Compound	Symmetry	Method	Remark	Bulk modulus [GPa]	experiment
RuLiAs	P-62m	DFT (PBEsol)	-	126	-
Cs2CaClI3	Immm	MACE-MPA-0 (machine-learned potential)	-	14	-
MgCd2S3	Immm	DFT (r2SCAN)	-	82	-
Sc2NbSi2	P4/mbm	DFT (PBEsol)	-	123	-
Al3CuRu2	Cmmm	SevenNet-l3i5 (machine-learned potential)	-	185	-
AlCdAgSe3	Cm	PET-OMat-S (machine-learned potential)	-	48	-
NbTa5Ti2	I4/mmm	DFT (PBEsol)	-	180	-
rock-salt gallium phosphide	-	DFT (r2SCAN)	-	99	GaP (F-43m): bulk modulus = 88.7 GPa
SrCaSn	F-43m	DFT-LDA	-	32	-
Pd9Mg2Cd	P-3m1	DFT (PBEsol)	-	157	-
PtFe2Mn	R-3m	DFT (PBEsol)	not the ground state	179	-
ZnB2O4	C2/c	DFT (PBEsol)	doubtful: two programs disagree under PBEsol	121	-